Calculated properties

formula; symmetry; case; theory; remark; calculated bandgap energy [eV]; lab value
B-Ta₂O₅; C2/c; -1% biaxial strain in the (001) plane; PBEsol; -; 3.21; unstrained Ta2O5 (Amm2): band gap = 4.0 eV (powder, diffuse reflectance)
ilmenite-type ZnTiO3; R-3; -; B3LYP; -; 5.02; band gap = 3.1 eV
La4Ti3O12; R-3; +2.25% biaxial strain in the (0001) plane; HSE06; -; 4.34; La4Ti3O12 (R-3): optical gap = 3.9 eV (at an unstated temperature, from a diffuse-reflectance Tauc plot, on a powder)
hexagonal ZrWGe; P6̄2m; on the lattice of TiWGe; HSE06; -; 0.00; -
trigonal ordered SnS₁.₅Te₀.₅; P3̄m1; -; DD-r2SCANH; -; 1.29; -
monoclinic Sc₂S₃; C2/m; -; HSE06; -; 1.93; Sc2S3 (Fddd): band gap = 2.8 eV
cubic Ba₂ZnGe; Fm3̄m; on the lattice of Ba2ZnSn; HSE12+SOC; doubtful; 0.26; -
orthorhombic VCu; Pmma; -; HSE06; -; 0.00; -
orthorhombic ordered Ba₀.₅Sr₀.₅O₂; Cmmm; -; DSH; -; 6.19; -
tetragonal LaBi₂O₄I; P4/mmm; -; PBEsol; -; 1.24; -
Ca2RuH6; Fm-3m; -; GW (G₀W₀@PBE); -; 3.86; -
monoclinic Sc₂CoRu₂Ir; C2/m; -; optB86b-vdW; -; 0.00; -
tetragonal WPt₂Cu; P4/mmm; -; PBEsol; -; 0.00; -
rhombohedral In₅Ga₂Sb₅As₂; R3m; at 3 GPa; HISS+SOC; doubtful: so small a gap may close between the k-points; 0.08; -
triclinic AgSeO₃; P1̄; -; HSE06+D3(BJ); -; 0.60; -
tetragonal AlB₂P₂As; I4̄m2; +3% biaxial strain in the (100) plane; HSE06; -; 1.15; -
Ca2PtSe; P4/mmm; -; HSE06; -; 1.57; -
HgTe; P3221; -; optB88-vdW; -; 0.42; HgTe (F-43m): band gap = 0 eV (a semimetal, at an unstated temperature)
GaAlNAs; Cc; on the lattice of GaAlNP; GW (G₀W₀@HSE06); -; 2.28; -
Mn2Al; I4/mcm; -; HSE06; "not the ground state; doubtful"; 0.00; -
monoclinic TeSe₂; C2; -0.75% biaxial strain in the (010) plane; rev-vdW-DF2; doubtful: two programs disagree under rev-vdW-DF2; 0.40; -
rhombohedral SrClBr; R3̄m; on the lattice of BaClBr; PBEsol; -; 4.26; -
hexagonal ordered Al₀.₅In₀.₅Ni; P6₃/mmc; -; PBEsol+DMFT; -; 0.00; -
trigonal In₅AlP₄Sb₂; P3m1; +0.75% uniaxial strain along [1-100]; PBE0; doubtful; 0.35; -